Computed values

* antifluorite Rb2Se in Fm-3m: GW (G0W0 from PBE) calculated band gap 3.3 eV
* NbWS2Se2 in P-6m2, #187, biaxial ε∥ = +1%, (0001) plane: r2SCAN+rVV10 calculated band gap 0.0 eV
* CoAg in P-6m2, #187, -3.6% [11-20] uniaxial strain, lateral dimensions fixed: PBEsol calculated band gap 0.0 eV
* hexagonal WO3 in P6/mmm, at 8 GPa: rSCAN calculated band gap 1.0 eV [expt.: WO3 (P6/mmm): band gap 2.81 eV (nanostructure, UV-vis diffuse reflectance)]
* Li8HfO6 in R-3, #148, pressurized to 9 GPa: PBE0@PBE calculated band gap 8.2 eV
* ordered VS1.75Se0.25 in R3m, #160: PBE calculated band gap 0.0 eV
* Ga2AlBi3 in P6_3mc, #186: r2SCAN calculated band gap 0.0 eV
* LuAlP2 in P3m1, #156: WC calculated band gap 1.5 eV